Crystal & Space group & lab value & Theory & Result \\
\hline
RbSnIO$_6$ & P6$_3$22 & - & r2SCAN meta-GGA & main component V$_{zz}$ of the EFG tensor at Rb -5.95 ×10²¹ V/m²; (V$_{xx}$ − V$_{yy}$)/V$_{zz}$ at the Rb site 0.00; modulus of the rubidium nuclear quadrupole coupling e²Qq/h 19.2 MHz; highest-frequency Rb NQR line 9.61 MHz; main component V$_{zz}$ of the EFG tensor at Sn 6.74 ×10²¹ V/m²; (V$_{xx}$ − V$_{yy}$)/V$_{zz}$ at the Sn site 0.00 \\
Zr$_3$AsTe$_3$ & P2$_1$/m & - & r2SCAN+rVV10 & main component V$_{zz}$ of the EFG tensor at As 1.36 ×10²¹ V/m²; (V$_{xx}$ − V$_{yy}$)/V$_{zz}$ at the As site 0.67; modulus of the arsenic nuclear quadrupole coupling e²Qq/h 10.3 MHz; highest-frequency As NQR line 5.50 MHz \\
Nb10Ge6B & P-31m & - & r2SCAN meta-GGA & main component V$_{zz}$ of the EFG tensor at Ge 9.01 ×10²¹ V/m²; (V$_{xx}$ − V$_{yy}$)/V$_{zz}$ at the Ge site 0.87; modulus of the germanium nuclear quadrupole coupling e²Qq/h 42.7 MHz; highest-frequency Ge NQR line 6.66 MHz; main component V$_{zz}$ of the EFG tensor at B -0.32 ×10²¹ V/m²; (V$_{xx}$ − V$_{yy}$)/V$_{zz}$ at the B site 0.00 \\
La2CuGaAl6 & P4mm & - & r2SCAN meta-GGA & main component V$_{zz}$ of the EFG tensor at Cu 0.27 ×10²¹ V/m²; (V$_{xx}$ − V$_{yy}$)/V$_{zz}$ at the Cu site 0.00; modulus of the copper nuclear quadrupole coupling e²Qq/h 1.42 MHz; highest-frequency Cu NQR line 0.709 MHz; main component V$_{zz}$ of the EFG tensor at Ga 0.52 ×10²¹ V/m²; (V$_{xx}$ − V$_{yy}$)/V$_{zz}$ at the Ga site 0.00 \\
Zr$_3$MnAl$_3$Ge$_2$ & P$\bar{6}$2m & - & r2SCAN meta-GGA & main component V$_{zz}$ of the EFG tensor at Zr -3.00 ×10²¹ V/m²; (V$_{xx}$ − V$_{yy}$)/V$_{zz}$ at the Zr site 0.85; modulus of the zirconium nuclear quadrupole coupling e²Qq/h 12.8 MHz; highest-frequency Zr NQR line 3.47 MHz; main component V$_{zz}$ of the EFG tensor at Mn -0.30 ×10²¹ V/m²; (V$_{xx}$ − V$_{yy}$)/V$_{zz}$ at the Mn site 0.07 \\
AgGe$_4$Te$_5$ & I4/mmm & - & r2SCAN+rVV10 & main component V$_{zz}$ of the EFG tensor at Ag 1.42 ×10²¹ V/m²; (V$_{xx}$ − V$_{yy}$)/V$_{zz}$ at the Ag site 0.00 \\
LaNiPdAl & P6$_3$mc & - & r2SCAN meta-GGA & main component V$_{zz}$ of the EFG tensor at La -11.0 ×10²¹ V/m²; (V$_{xx}$ − V$_{yy}$)/V$_{zz}$ at the La site 0.00; modulus of the lanthanum nuclear quadrupole coupling e²Qq/h 55.0 MHz; highest-frequency La NQR line 11.8 MHz; main component V$_{zz}$ of the EFG tensor at Ni 3.83 ×10²¹ V/m²; (V$_{xx}$ − V$_{yy}$)/V$_{zz}$ at the Ni site 0.00 \\
C$_7$H$_{14}$ClNO$_2$ & P2$_1$/m & - & r2SCAN+rVV10 & main component V$_{zz}$ of the EFG tensor at N 1.53 ×10²¹ V/m²; (V$_{xx}$ − V$_{yy}$)/V$_{zz}$ at the N site 0.45; modulus of the nitrogen nuclear quadrupole coupling e²Qq/h 0.758 MHz; highest-frequency N NQR line 0.653 MHz; main component V$_{zz}$ of the EFG tensor at Cl -3.82 ×10²¹ V/m²; (V$_{xx}$ − V$_{yy}$)/V$_{zz}$ at the Cl site 0.69 \\
Tl$_2$V$_5$O$_{13}$ & I4mm & - & r2SCAN+U & main component V$_{zz}$ of the EFG tensor at Tl -2.92 ×10²¹ V/m²; (V$_{xx}$ − V$_{yy}$)/V$_{zz}$ at the Tl site 0.46 \\
Sr3B2S6 & C2/m & - & r2SCAN meta-GGA & main component V$_{zz}$ of the EFG tensor at B 2.37 ×10²¹ V/m²; (V$_{xx}$ − V$_{yy}$)/V$_{zz}$ at the B site 0.27; modulus of the boron nuclear quadrupole coupling e²Qq/h 2.32 MHz; highest-frequency B NQR line 1.18 MHz \\
MnPt$_3$Sb$_8$ & R$\bar{3}$ & - & r2SCAN meta-GGA & main component V$_{zz}$ of the EFG tensor at Mn 0.94 ×10²¹ V/m²; (V$_{xx}$ − V$_{yy}$)/V$_{zz}$ at the Mn site 0.00; modulus of the manganese nuclear quadrupole coupling e²Qq/h 7.48 MHz; highest-frequency Mn NQR line 2.24 MHz \\
BaSiAs$_2$ & I$\bar{4}$2d & - & r2SCAN+rVV10 & main component V$_{zz}$ of the EFG tensor at As 15.0 ×10²¹ V/m²; (V$_{xx}$ − V$_{yy}$)/V$_{zz}$ at the As site 0.71; modulus of the arsenic nuclear quadrupole coupling e²Qq/h 113 MHz; highest-frequency As NQR line 60.9 MHz \\
Ca$_2$Rh$_2$GaSn$_3$ & Cm & - & r2SCAN meta-GGA & main component V$_{zz}$ of the EFG tensor at Ga 8.16 ×10²¹ V/m²; (V$_{xx}$ − V$_{yy}$)/V$_{zz}$ at the Ga site 0.14; modulus of the gallium nuclear quadrupole coupling e²Qq/h 33.8 MHz; highest-frequency Ga NQR line 16.9 MHz \\
RbTl2CaCl5 & Immm & - & r2SCAN+rVV10 & main component V$_{zz}$ of the EFG tensor at Rb 1.67 ×10²¹ V/m²; (V$_{xx}$ − V$_{yy}$)/V$_{zz}$ at the Rb site 0.93; modulus of the rubidium nuclear quadrupole coupling e²Qq/h 5.38 MHz; highest-frequency Rb NQR line 3.05 MHz; main component V$_{zz}$ of the EFG tensor at Tl -8.43 ×10²¹ V/m²; (V$_{xx}$ − V$_{yy}$)/V$_{zz}$ at the Tl site 0.55 \\
La$_7$Pd$_5$In$_6$Ge$_3$ & P$\bar{6}$ & - & r2SCAN meta-GGA & main component V$_{zz}$ of the EFG tensor at Ge 10.2 ×10²¹ V/m²; (V$_{xx}$ − V$_{yy}$)/V$_{zz}$ at the Ge site 0.33; modulus of the germanium nuclear quadrupole coupling e²Qq/h 48.1 MHz; highest-frequency Ge NQR line 7.95 MHz \\
LuTeCl & Pmmn & - & r2SCAN+rVV10 & main component V$_{zz}$ of the EFG tensor at Lu -6.67 ×10²¹ V/m²; (V$_{xx}$ − V$_{yy}$)/V$_{zz}$ at the Lu site 0.94; modulus of the lutetium nuclear quadrupole coupling e²Qq/h 563 MHz; highest-frequency Lu NQR line 109 MHz; main component V$_{zz}$ of the EFG tensor at Te 6.25 ×10²¹ V/m²; (V$_{xx}$ − V$_{yy}$)/V$_{zz}$ at the Te site 0.17 \\
Ba$_2$LaPuO$_6$ & P2$_1$/c & - & r2SCAN+U & main component V$_{zz}$ of the EFG tensor at Ba -8.32 ×10²¹ V/m²; (V$_{xx}$ − V$_{yy}$)/V$_{zz}$ at the Ba site 0.07; modulus of the barium nuclear quadrupole coupling e²Qq/h 47.5 MHz; highest-frequency Ba NQR line 23.8 MHz; main component V$_{zz}$ of the EFG tensor at La 3.26 ×10²¹ V/m²; (V$_{xx}$ − V$_{yy}$)/V$_{zz}$ at the La site 0.80 \\
CoAsO$_4$ & Imma & - & r2SCAN+U & main component V$_{zz}$ of the EFG tensor at Co 2.31 ×10²¹ V/m²; (V$_{xx}$ − V$_{yy}$)/V$_{zz}$ at the Co site 0.07; modulus of the cobalt nuclear quadrupole coupling e²Qq/h 23.5 MHz; highest-frequency Co NQR line 5.03 MHz; main component V$_{zz}$ of the EFG tensor at As -10.7 ×10²¹ V/m²; (V$_{xx}$ − V$_{yy}$)/V$_{zz}$ at the As site 0.44 \\
Ti & Fmmm & Ti (P63/mmc): quadrupole coupling = 9.25 MHz (for Ti, for ⁴⁹Ti, at room temperature, by nuclear magnetic resonance, on a powder) & r2SCAN meta-GGA & main component V$_{zz}$ of the EFG tensor at Ti -2.99 ×10²¹ V/m²; (V$_{xx}$ − V$_{yy}$)/V$_{zz}$ at the Ti site 0.61; modulus of the titanium nuclear quadrupole coupling e²Qq/h 17.8 MHz; highest-frequency Ti NQR line 3.67 MHz \\
Cu$_2$MnZr$_8$(PO$_4$)$_{12}$ & P$\bar{1}$ & - & r2SCAN+U & main component V$_{zz}$ of the EFG tensor at Cu -7.88 ×10²¹ V/m²; (V$_{xx}$ − V$_{yy}$)/V$_{zz}$ at the Cu site 0.45; modulus of the copper nuclear quadrupole coupling e²Qq/h 41.9 MHz; highest-frequency Cu NQR line 21.6 MHz; main component V$_{zz}$ of the EFG tensor at Mn -3.39 ×10²¹ V/m²; (V$_{xx}$ − V$_{yy}$)/V$_{zz}$ at the Mn site 0.08 \\
Y2AuZn4Al3 & P-4m2 & - & r2SCAN meta-GGA & main component V$_{zz}$ of the EFG tensor at Y 3.65 ×10²¹ V/m²; (V$_{xx}$ − V$_{yy}$)/V$_{zz}$ at the Y site 0.03 \\
Mg$_2$PdZn$_2$ & C2/c & - & r2SCAN meta-GGA & main component V$_{zz}$ of the EFG tensor at Mg 0.72 ×10²¹ V/m²; (V$_{xx}$ − V$_{yy}$)/V$_{zz}$ at the Mg site 0.61; modulus of the magnesium nuclear quadrupole coupling e²Qq/h 3.48 MHz; highest-frequency Mg NQR line 0.981 MHz; main component V$_{zz}$ of the EFG tensor at Pd -3.28 ×10²¹ V/m²; (V$_{xx}$ − V$_{yy}$)/V$_{zz}$ at the Pd site 0.79 \\
La$_8$In$_2$Bi & C2/m & - & r2SCAN meta-GGA & main component V$_{zz}$ of the EFG tensor at In 5.39 ×10²¹ V/m²; (V$_{xx}$ − V$_{yy}$)/V$_{zz}$ at the In site 0.11; modulus of the indium nuclear quadrupole coupling e²Qq/h 101 MHz; highest-frequency In NQR line 16.8 MHz; main component V$_{zz}$ of the EFG tensor at Bi 9.47 ×10²¹ V/m²; (V$_{xx}$ − V$_{yy}$)/V$_{zz}$ at the Bi site 0.91 \\
NaPdHg & Imma & - & r2SCAN meta-GGA & main component V$_{zz}$ of the EFG tensor at Na 0.29 ×10²¹ V/m²; (V$_{xx}$ − V$_{yy}$)/V$_{zz}$ at the Na site 0.06; modulus of the sodium nuclear quadrupole coupling e²Qq/h 0.721 MHz; highest-frequency Na NQR line 0.361 MHz; main component V$_{zz}$ of the EFG tensor at Pd -8.19 ×10²¹ V/m²; (V$_{xx}$ − V$_{yy}$)/V$_{zz}$ at the Pd site 0.27 \\
AcTiTaO$_6$ & C2 & - & r2SCAN meta-GGA & main component V$_{zz}$ of the EFG tensor at Ti -2.03 ×10²¹ V/m²; (V$_{xx}$ − V$_{yy}$)/V$_{zz}$ at the Ti site 0.68; modulus of the titanium nuclear quadrupole coupling e²Qq/h 12.2 MHz; highest-frequency Ti NQR line 2.48 MHz; main component V$_{zz}$ of the EFG tensor at Ta 8.45 ×10²¹ V/m²; (V$_{xx}$ − V$_{yy}$)/V$_{zz}$ at the Ta site 0.62 \\
KHgAs & P6$_3$/mmc & - & r2SCAN+rVV10 & main component V$_{zz}$ of the EFG tensor at K -0.33 ×10²¹ V/m²; (V$_{xx}$ − V$_{yy}$)/V$_{zz}$ at the K site 0.00; modulus of the potassium nuclear quadrupole coupling e²Qq/h 0.485 MHz; highest-frequency K NQR line 0.242 MHz; main component V$_{zz}$ of the EFG tensor at As -21.5 ×10²¹ V/m²; (V$_{xx}$ − V$_{yy}$)/V$_{zz}$ at the As site 0.00 \\
ordered Cs$_{0.2}$K$_{0.8}$Br & Immm & - & r2SCAN+rVV10 & main component V$_{zz}$ of the EFG tensor at Cs 5.38 ×10²¹ V/m²; (V$_{xx}$ − V$_{yy}$)/V$_{zz}$ at the Cs site 0.60; modulus of the cesium nuclear quadrupole coupling e²Qq/h 0.446 MHz; highest-frequency Cs NQR line 0.092 MHz \\
Cs$_4$La$_3$PaSe$_8$ & R$\bar{3}$m & - & r2SCAN+rVV10 & main component V$_{zz}$ of the EFG tensor at La 4.90 ×10²¹ V/m²; (V$_{xx}$ − V$_{yy}$)/V$_{zz}$ at the La site 0.10; modulus of the lanthanum nuclear quadrupole coupling e²Qq/h 24.4 MHz; highest-frequency La NQR line 5.23 MHz \\
Ba$_2$NdIrO$_6$ & Fm$\bar{3}$m & - & r2SCAN meta-GGA & main component V$_{zz}$ of the EFG tensor at Ba 0.00 ×10²¹ V/m²; main component V$_{zz}$ of the EFG tensor at Nd 0.00 ×10²¹ V/m²; main component V$_{zz}$ of the EFG tensor at Ir 0.00 ×10²¹ V/m²; main component V$_{zz}$ of the EFG tensor at O 5.99 ×10²¹ V/m²; (V$_{xx}$ − V$_{yy}$)/V$_{zz}$ at the O site 0.00; modulus of the oxygen nuclear quadrupole coupling e²Qq/h 3.71 MHz \\
Ba$_2$Sr$_3$Ga$_4$ & P2$_1$/c & - & r2SCAN meta-GGA & main component V$_{zz}$ of the EFG tensor at Ba -9.22 ×10²¹ V/m²; (V$_{xx}$ − V$_{yy}$)/V$_{zz}$ at the Ba site 0.80; modulus of the barium nuclear quadrupole coupling e²Qq/h 52.6 MHz; highest-frequency Ba NQR line 29.0 MHz \\
LaScCu₂ & P4/mmm, No. 123 & - & r2SCAN meta-GGA & main component V$_{zz}$ of the EFG tensor at La -17.1 ×10²¹ V/m²; (V$_{xx}$ − V$_{yy}$)/V$_{zz}$ at the La site 0.00; modulus of the lanthanum nuclear quadrupole coupling e²Qq/h 85.3 MHz; highest-frequency La NQR line 18.3 MHz; main component V$_{zz}$ of the EFG tensor at Sc 2.53 ×10²¹ V/m²; (V$_{xx}$ − V$_{yy}$)/V$_{zz}$ at the Sc site 0.00 \\
Ni$_2$PdSe$_2$ & I4/mmm & - & r2SCAN meta-GGA & main component V$_{zz}$ of the EFG tensor at Ni 2.98 ×10²¹ V/m²; (V$_{xx}$ − V$_{yy}$)/V$_{zz}$ at the Ni site 0.54; modulus of the nickel nuclear quadrupole coupling e²Qq/h 11.7 MHz; highest-frequency Ni NQR line 6.11 MHz \\